According to GGA-PBE, trigonal WMoN2 (P-3m1) (+1% biaxial strain in the (0001) plane) has a V/N of 10.3 Å³ per atom.
At the DFT-LDA level, trigonal CSi3 (P3m1) shows a V/N of 14.3 Å³ per atom.
According to SevenNet-l3i5+D3(BJ) (machine-learned potential), rhombohedral Na3LiCl3I (R3m) has a V/N of 22.8 Å³ per atom.
According to optB88-vdW, cubic Na2Cd3Te4 (P-43m) has a V/N of 35.6 Å³ per atom.
At the SevenNet-0 (machine-learned potential) level, AgBi2S3Br (P21/m) (+2.4% uniaxial strain along [100]) shows a V/N of 25.0 Å³ per atom.
According to SevenNet-l3i5 (machine-learned potential), tetragonal SnSiGe2 (P-4m2) (-0.75% biaxial strain in the (100) plane) has a V/N of 25.0 Å³ per atom.
At the DFT-LDA level, rhombohedral BaTiO3 (R3m) shows a V/N of 12.4 Å³ per atom. In experiments on BaTiO3 (R3m), the volume is 12.84 Å³/atom (diffraction).
According to MACE-MPA-0 (machine-learned potential), tetragonal SnCO4 (P4/nbm) has a V/N of 9.3 Å³ per atom.
According to PET-OMAD-S (machine-learned potential), cubic Zr4Co7Ge6 (Im-3m) (+0.5% uniaxial strain along [110]) has a V/N of 13.9 Å³ per atom.
At the SevenNet-l3i5 (machine-learned potential) level, hcp Cd (P63/mmc) shows a V/N of 23.0 Å³ per atom. In experiments on it, the volume is 21.59 Å³/atom (diffraction).
According to GGA-PBE, Fe2ScIn3S8 (R-3m) (+1.5% biaxial strain in the (0001) plane) has a V/N of 21.8 Å³ per atom.
According to MACE-MPA-0 (machine-learned potential), 14H-SiC (P3m1) (+1.6% biaxial strain in the (0001) plane) has a V/N of 10.9 Å³ per atom. As measured, unstrained SiC (P3m1) has a volume of 10.35 Å³/atom (diffraction).
At the GGA-PBEsol level, SrC2N2Se2 (C2/c) shows a V/N of 20.1 Å³ per atom.
At the GGA-PBE level, orthorhombic Li2AgSb (Cmcm) (+0.8% biaxial strain in the (001) plane) shows a V/N of 21.0 Å³ per atom. In experiments on unstrained Li2AgSb (F-43m), the volume is 17.83 Å³/atom (diffraction).
At the MACE-MPA-0 (machine-learned potential) level, hexagonal Cu4InBi (P-6m2) (at 8 GPa) shows a V/N of 15.7 Å³ per atom.
At the LAK level, hexagonal AlC (P63/mmc) shows a V/N of 11.4 Å³ per atom.
At the GGA-PBE level, CrNbO4 (Imm2) shows a V/N of 17.8 Å³ per atom.
According to GGA-PBE, cubic Sr2PbSnO6 (Fm-3m) has a V/N of 14.8 Å³ per atom.
At the PET-OMat-S (machine-learned potential) level, hcp Re (+1.6% uniaxial strain along [1-100]) shows a V/N of 15.1 Å³ per atom. As measured, unstrained Re (P63/mmc) has a volume of 14.71 Å³/atom (diffraction).
According to MACE-MPA-0+D3(BJ) (machine-learned potential), trigonal Cd2SSe (P3m1) (+1.5% uniaxial strain along [0001]) has a V/N of 27.2 Å³ per atom.
According to GGA-PBEsol, tetragonal NbSiP (P4/nmm) has a V/N of 14.8 Å³ per atom.
At the GGA-PBEsol level, monoclinic Ti3Hf2C2N3 (Cm) (-4.5% biaxial strain in the (010) plane) shows a V/N of 9.8 Å³ per atom.
At the EAM (force field) level, hexagonal AgAl (P-6m2) (-2% biaxial strain in the (0001) plane) (remark: doubtful: it relaxed to a cell whose proportions differ from the given one's by over 8%) shows a V/N of 16.5 Å³ per atom. As measured, unstrained AgAl (R-3m) has a volume of 17.18 Å³/atom (diffraction).
According to GGA-PBEsol, cubic Co9S8 (Fm-3m) (+2% biaxial strain in the (001) plane) has a V/N of 13.5 Å³ per atom. Experimentally, unstrained Co9S8 (Fm-3m) has a volume of 14.39 Å³/atom (diffraction).
According to revPBE+D3(BJ), hexagonal LaCu2 (P6/mmm) has a V/N of 19.7 Å³ per atom. Measurements on it find a volume of 20.81 Å³/atom (diffraction).
According to GGA-PBE, hexagonal NaLiBa2As2 (P-62m) (-3% biaxial strain in the (10-10) plane) has a V/N of 28.6 Å³ per atom.
At the PET-OMat-S (machine-learned potential) level, rhombohedral In4PAsSb2 (R3m) shows a V/N of 32.2 Å³ per atom.
According to PET-OMat-S (machine-learned potential), IrNi2AgAl4 (P4/mmm) has a V/N of 13.6 Å³ per atom.
At the MACE-MPA-0 (machine-learned potential) level, monoclinic Ru2GeSi (P21) (+1.6% uniaxial strain along [010]) shows a V/N of 14.0 Å³ per atom.
According to PET-OMat-S (machine-learned potential), trigonal CdZnO2 (P3m1) has a V/N of 14.6 Å³ per atom.
At the GGA-PBE level, orthorhombic PtNiAl2 (Pmn21) (-4.5% uniaxial strain along [010]) shows a V/N of 13.7 Å³ per atom.
At the DFT-LDA level, NbW2C2N (P3m1) (+3% biaxial strain in the (0001) plane) shows a V/N of 10.8 Å³ per atom.